## ZrWC2 (P-6m2)
PBE results
lowest optical-branch frequency at the BZ center (negative for an imaginary mode): 160.1 cm^-1

## wurtzite gallium monophosphide
PBEsol results
elastic tensor component C33: 184.9 GPa
elastic tensor component C44: 40.19 GPa
Poisson's ratio (Voigt–Reuss–Hill average): 0.261
Vickers hardness predicted by an empirical model: 7.466 GPa
longitudinal sound velocity vl (polycrystalline): 6.137 km s⁻¹
polycrystalline transverse sound velocity: 3.491 km s⁻¹
lab value: GaP (F-43m): Knoop hardness = 8.24 GPa, longitudinal speed of sound = 6.32 km/s (298 K), transverse speed of sound = 3.75 km/s; GaP (zincblende, F-43m): Poisson's ratio = 0.307